| Compound | Symmetry | System | experiment | Method | Remark | Result |
|---|---|---|---|---|---|---|
| tetradymite-type Sb2SeTe2 | - | S_{Se} defect, 1 in 13 | - | r²SCAN+D3(BJ) | - | cell parameter a 4.191 Å; c lattice constant 30.58 Å; ⟨d⟩ from the doped site to its 6 NNs 2.957 Å; volume change per atom -0.256 % |
| Zr6NO | R-3 | - | - | DFT (r2SCAN) | - | cell parameter a 5.657 Å; c lattice constant 15.70 Å |
| magnesium boronitride (Mg3BN3) | P4/mmm | Ga_{B} defect, 1 in 8 | - | DFT (r2SCAN) | - | cell parameter a 3.087 Å; c lattice constant 7.972 Å; ⟨d⟩ from the doped site to its 2 NNs 1.732 Å; volume change per atom 1.761 % |
| Cu-Al compound CuAl7 | Fm-3m | Ag_{Cu} defect, 12.5% Ag | - | DFT (r2SCAN) | - | cell parameter a 7.894 Å; ⟨d⟩ from the doped site to its 12 NNs 2.845 Å; volume change per atom 0.651 % |
| calcium iridium oxide (Ca2Ir3O8) | R-3m | - | - | DFT (r2SCAN) | - | cell parameter a 6.285 Å; c lattice constant 15.01 Å |
| rhombohedral trinickel carbide | - | Re_{Ni} defect, 1 in 24 | - | DFT (r2SCAN) | - | cell parameter a 4.569 Å; c lattice constant 12.90 Å; ⟨d⟩ from the doped site to its 2 NNs 1.964 Å; volume change per atom 1.649 % |
| C2NH8Br | P21/m | As substituting for N, 1 in 4 | - | HSE06+D3 | - | cell parameter a 4.514 Å; b-axis length 6.160 Å; c lattice constant 8.833 Å; ⟨d⟩ from the doped site to its 3 NNs 1.510 Å; volume change per atom 6.662 % |
| Ga6PAs4Sb | Pmm2 | Te_{As} defect (site 3 of 4), 1 in 8 | - | DFT (r2SCAN) | - | cell parameter a 4.086 Å; b-axis length 4.127 Å; c lattice constant 17.11 Å; ⟨d⟩ from the doped site to its 4 NNs 2.698 Å; volume change per atom 3.336 % |
| Ba3Ge2Te6 | I4/mmm | - | - | DFT (PBEsol) | - | cell parameter a 5.392 Å; c lattice constant 27.42 Å |
| vanadium cobalt silicide (VCoSi) | F-43m | - | - | DFT (PBEsol) | - | cell parameter a 5.362 Å; D_calc 5.945 g/cm3; ⟨dNN⟩ 2.322 Å; mean Si–neighbor distance (4 nearest neighbors) 2.322 Å |
| Pd3AgZn | C2/m | Cd substituting for Ag, 1 in 6 | - | DFT (r2SCAN) | - | cell parameter a 14.87 Å; b-axis length 2.890 Å; c lattice constant 7.229 Å; ⟨d⟩ from the doped site to its 12 NNs 2.854 Å; volume change per atom 0.366 % |
| titanium tantalum aluminum carbide (Ti3TaAl2C2) | P3m1 | Hf_{Ti} defect (site 2 of 3), 1 in 12 | - | DFT (r2SCAN) | - | cell parameter a 3.067 Å; c lattice constant 13.84 Å; ⟨d⟩ from the doped site to its 3 NNs 2.204 Å; volume change per atom 1.215 % |
| Mg4HfSnO8 | F-43m | - | - | DFT (r2SCAN) | - | cell parameter a 8.588 Å |
| ZrMo2Se4Te2 | - | sheet | - | DFT (PBEsol) | - | cell parameter a 3.389 Å; b-axis length 17.96 Å; vertical distance between the top and bottom atoms 3.708 Å |
| Y3Co3In | Cmcm | - | - | DFT (r2SCAN) | - | cell parameter a 4.316 Å; b-axis length 10.10 Å; c lattice constant 13.05 Å |
| D022 NbPd3 | I4/mmm | Re substituting for Nb, 1 in 9 | - | DFT (r2SCAN) | - | cell parameter a 3.893 Å; c lattice constant 8.016 Å; ⟨d⟩ from the doped site to its 12 NNs 2.760 Å; volume change per atom -0.528 % |
| MoSi7C8 | I-4m2 | Ga substituting for Si (site 2 of 2), 1 in 14 | - | DFT (r2SCAN) | - | cell parameter a 6.271 Å; c lattice constant 8.869 Å; ⟨d⟩ from the doped site to its 4 NNs 2.014 Å; volume change per atom 0.568 % |
| Ca-In compound Ca5In2 | C2/c | Zn_{In} defect, 1 in 8 | - | DFT (r2SCAN) | doubtful: a label or description may not fit the structure that was computed | cell parameter a 10.72 Å |
| potassium hexafluoroosmate(V) (KOsF6) | R-3 | - | a = 7.487, c = 7.487 Å (diffraction) | DFT (r2SCAN) | - | cell parameter a 7.394 Å; c lattice constant 7.324 Å; D_calc 4.932 g/cm3; ⟨dNN⟩ 2.016 Å; minimum nearest-neighbour distance 1.900 Å |
| barium thallium chromium oxide (BaTl2Cr2O8) | R-3m | - | - | DFT (r2SCAN) | - | cell parameter a 5.759 Å; c lattice constant 22.21 Å |
| ordered Sn0.125Ge0.6875Si0.1875 | Pm | - | - | DFT (r2SCAN) | - | cell parameter a 7.051 Å; b-axis length 4.060 Å; c lattice constant 13.45 Å |
| MgAgCu | P4/nmm | Au substituting for Cu, 1 in 8 | - | DFT (PBEsol) | doubtful: the k-mesh, or the interpolation on it, may be too coarse | cell parameter a 3.203 Å; c lattice constant 9.175 Å |
| barium strontium chloride (Ba2SrCl6) | P-62m | I_{Cl} defect (12-fold site), 1 in 36 | - | hybrid DFT (HSE06) | - | cell parameter a 8.105 Å; c lattice constant 4.519 Å; ⟨d⟩ from the doped site to its 12 NNs 3.550 Å; volume change per atom 1.694 % |
| CaYO2Cl | C2/m | - | - | hybrid DFT (HSE06) | - | cell parameter a 12.12 Å; b-axis length 3.979 Å; c lattice constant 7.951 Å; D_calc 3.437 g/cm3; ⟨dNN⟩ 2.327 Å; conventional-cell β 98.17 ° |
| lithium scandium niobium nitride (LiSc2NbN4) | Fmm2 | - | - | DFT (r2SCAN) | - | cell parameter a 6.216 Å; b-axis length 9.043 Å; c lattice constant 6.221 Å |
| gallium telluride (Ga7Te10) | R32 | P_{Te} defect (site 3 of 5), 1 in 20 | - | DFT (r2SCAN) | - | cell parameter a 14.87 Å; c lattice constant 17.98 Å; ⟨d⟩ from the doped site to its 2 NNs 2.363 Å; volume change per atom 1.986 % |
| Y-Nb-Ru compound Y3NbRu4 | P4/mmm | Ir_{Ru} defect (8-fold site), 1 in 16 | - | DFT (r2SCAN) | - | cell parameter a 3.302 Å; c lattice constant 13.61 Å; ⟨d⟩ from the doped site to its 8 NNs 2.906 Å; volume change per atom 0.186 % |
| AlB2-type niobium diboride | P6/mmm | In_{Nb} defect, 1 in 8 | - | DFT (r2SCAN) | - | cell parameter a 3.085 Å; c lattice constant 3.437 Å; ⟨d⟩ from the doped site to its 12 NNs 2.513 Å; volume change per atom 2.375 % |
| Ir-Co compound Ir3Co | Imm2 | - | - | DFT (PBEsol) | - | cell parameter a 2.692 Å; b-axis length 8.556 Å; c lattice constant 4.637 Å; D_calc 19.76 g/cm3; ⟨dNN⟩ 2.634 Å; minimum nearest-neighbour distance 2.634 Å |
| fcc gold | - | - | a = 4.079 Å (fcc, 298 K, X-ray diffraction) | DFT (r2SCAN) | - | cell parameter a 4.124 Å |
| AgCuHgSiS4 | I-4 | - | - | DFT (r2SCAN) | - | cell parameter a 5.576 Å; c lattice constant 10.65 Å |
| barium scandium bismuth oxide (Ba2ScBiO6) | Fm-3m | Hf_{Bi} defect, 1 in 4 | - | DFT (r2SCAN) | - | cell parameter a 8.379 Å; ⟨d⟩ from the doped site to its 6 NNs 2.088 Å; volume change per atom -0.147 % |